SnSi2Ge3 (P3m1, trigonal), -0.5% [0001] uniaxial strain
functional: DFT-LDA
remark: without LO-TO splitting
maximum zone-center phonon frequency (no LO-TO splitting): 395 cm^-1

tetragonal perovskite BaTiO3, +0.8% (100) biaxial strain
functional: r2SCAN+D3(BJ)
remark: without LO-TO splitting
maximum zone-center phonon frequency (no LO-TO splitting): 550 cm^-1
measured: unstrained BaTiO3 (P4mm): highest zone-centre phonon = 515 cm⁻¹ (single crystal, Raman)